Simulation summary

Crystal, Space group, System, experiment, Functional, Remark, Result
Nb2Mo3, C2/m, -, -, optB88-vdW, -, density of states within about 0.2 eV of the Fermi level 0.568 states/eV per atom
(010)-oriented ordered NiGe0.5Si0.5 surface, "Pmc2_1, #26", 5.7 Å slab, -, PBE, -, work function 4.41 eV
ZnTe, -, "V_{Zn}^{×} center, 32-atom supercell", undoped ZnTe (F-43m): band gap 2.39 eV (2 K), r²SCAN, "doubtful: the moment doesn't fit the electron count, so bands are partly filled on this k-mesh", computed widest gap near the Fermi level 1.630 eV; computed gap between filled and empty levels 0.000 eV
(001)-oriented MoPt2 surface, "Immm, #71", 12.4 Å slab, -, PBEsol, -, density of states within about 0.2 eV of the Fermi level 0.832 states/eV per atom
(001)-oriented CsReN2F2 surface, "C2/c, #15", 6.1 Å slab, -, PBE, -, ionization energy 5.38 eV
Hf5ZrN6, "C2/m, #12", "O_{N} center (site 2 of 2), doped with 16.7% oxygen", -, PBEsol, -, lattice constant a 5.525 Å; lattice constant b 9.538 Å; lattice constant c 5.515 Å; mean distance from the doped site to its 6 nearest neighbours 2.318 Å; change in volume per atom 0.208 %
(11-20)-oriented ordered Mg0.25Zn0.75O surface, "P3m1, #156", 6.5 Å slab, -, vdW-DF-C09, -, electron affinity 4.01 eV
Ge2N2O, Cm, "neutral N vacancy, 30-atom cell", -, PBEsol, -, net spin moment of the cell 0.998 μB; largest spin moment on one atom 0.173 μB
(110)-oriented CsLiCrO4 surface, "F-43m, #216", 8.7 Å slab, -, PBE, doubtful, mean distance to the nearest neighbour 1.893 Å; distance between the film's outermost nuclei 8.308 Å; shortest distance between two atoms 1.623 Å
CsCdBr3, "P6_3/mmc, #194", -, "CsCdBr3 (P63mc): volume 34.87 Å³/atom (293 K, diffraction)", PET-MAD-S 1.6 (machine-learned potential), -, volume 35.1 Å³/atom
(101)-oriented SrCo2As2 surface, "I4/mmm, #139", 3.8 Å slab, -, PBE, -, surface energy 0.89 J/m2
LaLuTa2O8, P2, -, -, LAK, doubtful, hole mass (harmonic mean over directions) 2.542 m_e
TaWSe4, "C2/m, #12", "two-dimensional (2D) nanosheet, 3 layers thick", -, PBE+D3(BJ), -, density of states within about 0.2 eV of the Fermi level 0.535 states/eV per atom
(11-20)-oriented Cu3Zn surface, "R-3m, #166", 6.4 Å slab, -, PBE, -, work function 4.39 eV
CuO, P42/mmc, "(101) surface, 10.3 Å film", -, RPBE, -, density of states within about 0.2 eV of the Fermi level 0.634 states/eV per atom
delta-GaSe, P63mc, "sheet, 2 layers", GaSe (phase not stated): electron affinity 3.35 eV, HSE06@PBE, -, electron affinity 3.51 eV
Sn4Si4C5Ge3, "Pm, #6", -, -, WC, -, density of states within about 0.4 eV of the Fermi level 0.147 states/eV per atom
KO3Br, "R3m, #160", "Br_{i}^{×} center, 45-atom supercell", -, PBE, -, net spin moment of the cell 1 μB; largest spin moment on one atom 0.407 μB
(10-11)-oriented T2-MgAl2C2 surface, "P-3m1, #164", 10.5 Å slab, -, r²SCAN, -, mean distance to the nearest neighbour 2.072 Å; distance between the film's outermost nuclei 9.105 Å; shortest distance between two atoms 1.959 Å
Nb2VN3, "Pmn2_1, #31", -, -, PBEsol, doubtful: it includes the strain energy of another functional's geometry, formation energy -1.52 eV/atom
2H-SnS2, P-3m1, "sheet, 3 layers", SnS2 (P-3m1): electron affinity 4.24 eV, PBE+D3(BJ), -, electron affinity 5.18 eV
W3SiC4, P-43m, -, -, PBE, -, volume 12.5 Å³/atom
rock-salt NaI, -, "Ag_{Na} center, 1 of 16 replaced", -, r²SCAN, doubtful: it includes the strain energy of another functional's geometry, substitution energy 2.61 eV
ScVTe10, Amm2, "sheet, 1 layer", -, PBE+D3(BJ), -, formation energy -0.18 eV/atom